Computed values

According to DFT (LDA), L12 TiPt3 (Pm-3m) has a V/N of 14.5 Å³ per atom. Experiment gives it a volume of 14.80 Å³/atom (diffraction).
At the RPBE level, chalcopyrite TlCuSe2 shows a V/N of 29.0 Å³ per atom. In the lab, it shows a volume of 24.81 Å³/atom (diffraction).
According to rev-vdW-DF2, ZnGeO2 (Cm, #8) has a unit-cell parameter a of 4.982 Å, a lattice constant b of 4.652 Å, a lattice parameter c of 9.252 Å, a crystal density of 5.290 g/cm3, an average nearest-neighbor distance of 1.924 Å and a conventional-cell β of 95.42 °.
According to HSE06@PBE, ordered Sn0.75Si0.25O2 (Cmmm, #65) has a calculated minimum direct band gap of 2.739 eV.
At the DFT-PBEsol level, Al2LuScO6 (I-42m, #121) shows a lowest q = 0 optical phonon frequency ν_opt (minus sign if imaginary) of -250.2 cm-1.
At the DFT-PBEsol level, GaAlP2 (P3m1) shows a unit-cell parameter a of 3.844 Å, a lattice parameter c of 6.328 Å, a crystal density of 3.253 g/cm3, an average nearest-neighbor distance of 2.358 Å, a distance from phosphorus to the closest atom in its first coordination shell of 2.357 Å and a maximum distance from P to its first-shell neighbors of 2.374 Å.
At the HSE06@PBE level, ZrGeSi2O8 (C2, #5) (-4.5% (100) biaxial strain) shows a calculated minimum direct band gap of 6.344 eV.
According to DFT (LDA), WMoS4 (P-6m2) (on the lattice of WMoSe4) has a calculated minimum direct band gap of 1.020 eV. In the lab, unstrained WMoS4 (alloy, P63/mmc) shows a smallest direct gap of 1.85 eV (photoluminescence).
At the DFT (r2SCAN) level, Al2InSb2As (P3m1, #156) (under 6 GPa pressure) shows a harmonic average of the effective mass of holes over crystal directions of 0.192 m_e.
According to SCAN, L10 NiFe (P4/mmm, #123) (under 1.5 GPa pressure) has a DOS within ~0.2 eV of EF of 0.618 states/eV per atom, an average electron speed at the Fermi level of 5.002 10⁵ m/s, a spin polarization around the Fermi energy of -51.47 % and a maximum local spin moment of 2.889 μ_B. Experimentally, Fe0.5Ni0.5 (alloy, Fm-3m) at ambient pressure has an ordered moment of 2.6 μB (for Fe, neutron diffraction and magnetometry).
According to DFT-PBE, CdZnTe2 (P3m1) (-0.5% biaxial strain in the (0001) plane) has a CBM effective mass of 0.07 m_e.
According to DFT (LDA), Nb3ZrO8 (Cmmm, #65) has a crystal density of 5.878 g/cm3, an average nearest-neighbor distance of 2.017 Å, a unit-cell parameter a of 6.814 Å, a lattice constant b of 6.868 Å, a lattice parameter c of 6.012 Å and an average nearest-neighbor distance at the 6-coordinate Nb site of 2.024 Å.